DFT results

AlN [F-43m], (110) surface, 4.6 Å film / HSE06 / E_vac − E_CBM 3.03 eV; vs experimental value: AlN (P63mc): electron affinity 1.9 eV
α-CdSO₄, neutral antisite sulfur on the cadmium sublattice, 24-atom cell / PBEsol / cell spin magnetic moment 2 μB
monoclinic Ti₂SiGe(100) slab [C2/m, no. 12], 6.5 Å film / LDA (remark: doubtful: it includes the strain energy of another functional's geometry) / specific surface energy 1.30 J/m²
MoWSi₄, film, in (100) orientation,, about 8 Å thick ({001} on the underlying tetragonal axes) / SCAN / density of electronic states g(E) within roughly 0.2 eV on either side of the Fermi level 0.370 states/eV per atom
wurtzite GaP [P63mc], (11-20) surface, 5.8 Å film / PBEsol+D3(BJ) / IP 5.67 eV; vs experimental value: GaP (F-43m): ionisation energy 6.01 eV
monoclinic In₃Sn₄SbSe₁₀ [Pm, no. 6] / PBEsol / density of electronic states g(E) within roughly 0.4 eV on either side of the Fermi level 0.281 states/eV per atom / alloy formation enthalpy from the Cm parent compounds Sn₂Sb₂Se₅ and Sn₂In₂Se₅ 3.232 meV per atom
antifluorite Ir₂P(111) slab, 16.1 Å film / LDA (remark: doubtful: it includes the strain energy of another functional's geometry) / specific surface energy 2.34 J/m²
tetragonal Cu₂Pt₂TeS₃ [I4/mmm, no. 139] / PBEsol / ΔHf -0.05 eV/atom
cubic Ta₃ZrC₄ [Pm-3m, no. 221] / LDA / density of electronic states g(E) within roughly 0.4 eV on either side of the Fermi level 0.308 states/eV per atom
Nb₂CSn MAX phase [P6₃/mmc, no. 194], carbon-site nitrogen, 25% N / rSCAN / density of electronic states g(E) within roughly 0.4 eV on either side of the Fermi level 0.500 states/eV per atom
trigonal Mo₄S₂Se₅Te [P3m1, no. 156] / PBE+D3(BJ) / calculated gap between the highest occupied and lowest unoccupied levels 0.176 eV
Sb2Se2Te [R3m], sheet, 2 layers / PBE+D3(BJ) (remark: doubtful) / E_vac − E_CBM 5.05 eV
hexagonal MoTiN₂ [P-6m2, no. 187], nitrogen-site oxygen, 1 in 18 / LDA / energy of substitution -1.16 eV
delafossite AlAgO₂ [R-3m, no. 166], neutral oxygen monovacancy, 28-atom cell / HSE06@PBE / calculated widest gap in the density of states around EF 1.498 eV / calculated gap between the highest occupied and lowest unoccupied levels 1.498 eV; vs experimental value: undoped AlAgO2 (3-layer polytype, R-3m): band gap 3.2 eV (powder, diffuse reflectance)
orthorhombic NiCoGeSi [Pmn2₁, no. 31], neutral antisite silicon on the nickel sublattice, 32-atom cell / r²SCAN / density of electronic states g(E) within roughly 0.4 eV on either side of the Fermi level 0.332 states/eV per atom
rhombohedral Al₃InO₆ [R3, no. 146], neutral aluminum monovacancy (site 1 of 3), 40-atom cell / PBE0 / calculated widest gap in the density of states around EF 3.286 eV / calculated gap between the highest occupied and lowest unoccupied levels 1.422 eV / cell spin magnetic moment 3 μB / maximum spin magnetic moment on a single atom 0.535 μB
orthorhombic Ni₂GeSi(010) slab [Pmc2₁, no. 26], 5.6 Å film / PBEsol / density of electronic states g(E) within roughly 0.2 eV on either side of the Fermi level 0.640 states/eV per atom
monoclinic Ga₂PAs(001) slab [C2/m, no. 12], 6.7 Å film / LDA / E_vac − E_CBM 4.52 eV
ferroelectric TaLiO₃ [R3c, no. 161], tantalum-site titanium, 1 in 8 / LDA (remark: doubtful) / cell spin magnetic moment 0.001 μB / maximum spin magnetic moment on a single atom 0.000 μB
Fe5Co3 [Im-3m] / AM05 / density of electronic states g(E) within roughly 0.4 eV on either side of the Fermi level 0.702 states/eV per atom / DOS spin polarization near EF -42.26 % / maximum spin magnetic moment on a single atom 2.637 μB
rhombohedral BiSbTe₃ [R3m, no. 160], neutral bismuth monovacancy, 35-atom cell, from the pure elements / PBE+D3 (remark: doubtful: it includes the strain energy of another functional's geometry) / formation enthalpy 1.65 eV
monoclinic SnZn₂GeO₆ [C2/m, no. 12] / PBEsol / average high-frequency dielectric constant 4.422 / n_avg (long-wavelength limit, mean over directions) 2.103
trigonal SbBN₂ [P3m1, no. 156], nitrogen-site selenium (site 2 of 4), 25% Se / rev-vdW-DF2 (remark: doubtful) / ΔV_atom/V_atom 5.067 %
trigonal CrWPN [P3m1, no. 156] / PBEsol (remark: doubtful) / density of electronic states g(E) within roughly 0.4 eV on either side of the Fermi level 0.676 states/eV per atom
rhombohedral BeSiP₂(11-20) slab [R3m, no. 160], 9.0 Å film / PBE+D3 / IP 5.17 eV
InGa3P3As [P3m1] / HSE06+D3(BJ) / calculated widest gap in the density of states around EF 1.616 eV / calculated gap between the highest occupied and lowest unoccupied levels 1.616 eV
Au(110) slab, 13.3 Å film / revPBE / density of electronic states g(E) within roughly 0.2 eV on either side of the Fermi level 0.240 states/eV per atom
B20 NiSi [P213], (110) surface, 9.5 Å film / PBEsol / specific surface energy 1.25 J/m²
CdCl2-type NiCl2 [R-3m], sheet, 3 layers / LDA / net magnetization 0.67 Bohr magnetons per atom
orthorhombic Pt₂SiGe(010) slab [Pmc2₁, no. 26], 12.2 Å film / rev-vdW-DF2 / electron work function 4.69 eV
zinc-blende CdS(110) slab, 12.5 Å film / LDA / E_vac − E_CBM 4.84 eV; vs experimental value: CdS (P63mc): electron affinity 4.5 eV (approximate value)
rock-salt LaTe [Fm-3m], (001) surface, 16.2 Å film / RPBE / density of electronic states g(E) within roughly 0.2 eV on either side of the Fermi level 0.571 states/eV per atom